First-principles data

Ga2NAs in R3m
functional: rSCAN
computed electronic band gap: 0.00 eV

Sr2PbSnO6 in P4/mmm, tetragonal
functional: DFT-PBEsol
formation enthalpy: -1.99 eV atom⁻¹

RbPbI2Br in Pmmm, orthorhombic, Pmmm initial structure
functional: DFT-r2SCAN
remark: doubtful: it includes the strain energy of another functional's geometry
formation enthalpy: -1.31 eV atom⁻¹

Mg2AsI in R3m, rhombohedral, +3% [11-20] uniaxial strain, lateral dimensions fixed
functional: DFT-PBEsol
computed minimum direct band gap: 0.553 eV

ordered Sc0.5Al0.5N in P3m1, trigonal
functional: DFT-PBE
minimum optical phonon frequency ω_min at the Γ point (imaginary modes negative): 201.7 1/cm
one-third of the trace of the high-frequency dielectric tensor: 5.878
static refractive index n(0) averaged over directions: 2.424
birefringence n_∥ − n_⊥ relative to the optic axis: -0.008

Al2S2Se in P-3m1, trigonal
functional: rev-vdW-DF2
computed electronic band gap: 0.35 eV

Sn2Ge5Se7 in C2/m, -3% uniaxial strain along [001], other dimensions held
functional: DFT (LDA)
computed electronic band gap: 0.00 eV

LiCuB2C2 in Imm2, orthorhombic
functional: DFT-PBEsol
remark: doubtful
length of lattice vector b: 14.76 Å

InAl2P3 in P3m1, trigonal, under 4 GPa pressure
functional: DFT-PBE
volume: 21.5 Å^3/atom

wurtzite MgO in P63mc, at 1.5 GPa
functional: DFT-PBEsol
average electron effective mass: 0.35 m₀

Ru2Cu in Fm-3m
functional: DFT-PBE
volume: 15.2 Å^3/atom

hcp Pd in P63/mmc
functional: MEAM (force field)
volume: 14.7 Å^3/atom
lab value: Pd (Fm-3m): volume = 14.75 Å³/atom (diffraction)